PBEsol run on InPd2Pt6 (Imm2) finished: bulk modulus B = 243 GPa
PET-MAD-S 1.6 (machine-learned potential) run on Ba6Zn6Ge3SnSi2 (P-62m) finished: bulk modulus B = 46 GPa
PBEsol run on Al5CuMn4 (P4/mmm) finished: bulk modulus B = 143 GPa
PET-MAD-S 1.6 (machine-learned potential) run on FrLi2AgS2 (C2/m) finished: bulk modulus B = 10 GPa
PET-MAD-S 1.6 (machine-learned potential) run on GaInPt4Sn6Sr4 (P1) finished: bulk modulus B = 56 GPa
SevenNet-0 (machine-learned potential) run on Pd8W (I4/mmm) finished: bulk modulus B = 173 GPa
PET-OMat-S (machine-learned potential) run on Pt3AuPd2Cu6 (I4mm) finished: bulk modulus B = 168 GPa
PBEsol run on Cu2Sr2Zn (C2/m) finished: bulk modulus B = 34 GPa
PET-OMat-S (machine-learned potential) run on Co3GaY4 (Pmm2) finished: bulk modulus B = 68 GPa
PET-OMat-S (machine-learned potential) run on Ba2Bi2Mg (Ibam) finished: bulk modulus B = 27 GPa
MACE-MPA-0 (machine-learned potential) run on AgBO4Zn2 (I-42m) finished: bulk modulus B = 145 GPa
MACE-MPA-0 (machine-learned potential) run on AlFe2Pd8 (C2/m) finished: bulk modulus B = 157 GPa
PET-MAD-S 1.6 (machine-learned potential) run on BrCuI2 (P21/m) finished: bulk modulus B = 18 GPa
r2SCAN run on Pt4ZnAu3 (Fmm2) finished: bulk modulus B = 199 GPa
PBEsol run on Mg2Pd3Sn2 (R3m) finished: bulk modulus B = 105 GPa
r2SCAN run on Rb8SSeTe2 (P2/m) finished: bulk modulus B = 14 GPa
PET-OMat-S (machine-learned potential) run on Cu4NiPt4 (I4/mmm) finished: bulk modulus B = 190 GPa
Stillinger-Weber (force field) run on Cd4Hg2SSeTe4 (C222) finished: bulk modulus B = 47 GPa
PET-OMAD-S+D3(BJ) (machine-learned potential) run on Al5InSSe5 (Cm) finished: bulk modulus B = 38 GPa
LDA run on θ-NTa finished: bulk modulus B = 389 GPa; vs expt.: bulk modulus = 369 GPa (powder, synchrotron XRD in a diamond anvil cell to 41 GPa)
MACE-MPA-0 (machine-learned potential) run on AgAu4Mn (P4/mmm) (remark: not the ground state) finished: bulk modulus B = 110 GPa
SevenNet-l3i5 (machine-learned potential) run on Ba5SrZrO8 (Immm) finished: bulk modulus B = 72 GPa
PET-MAD-S 1.6 (machine-learned potential) run on CdPb2STe2 (P-3m1) finished: bulk modulus B = 48 GPa
PBEsol run on CNTi2W2 (I-4m2) finished: bulk modulus B = 235 GPa
PET-OMAD-S (machine-learned potential) run on Ca2PtSi (P21/m) finished: bulk modulus B = 57 GPa
PBEsol run on O6Pb2RuSr (P21/c) finished: bulk modulus B = 93 GPa
PET-OMat-S (machine-learned potential) run on Pt12Si3Ge (Cm) finished: bulk modulus B = 197 GPa
MACE-MPA-0 (machine-learned potential) run on Cu12GaInSn2 (P-6m2) finished: bulk modulus B = 112 GPa
PBEsol run on AsIn5PSb3 (Imm2) finished: bulk modulus B = 49 GPa
PET-MAD-S 1.6 (machine-learned potential) run on CsFS2Th (P21/m) finished: bulk modulus B = 24 GPa
PET-OMat-S (machine-learned potential) run on Al3As4Ga4P3 (R3m) finished: bulk modulus B = 68 GPa
PBEsol run on Cu3Pd4Sn2 (C2/m) finished: bulk modulus B = 165 GPa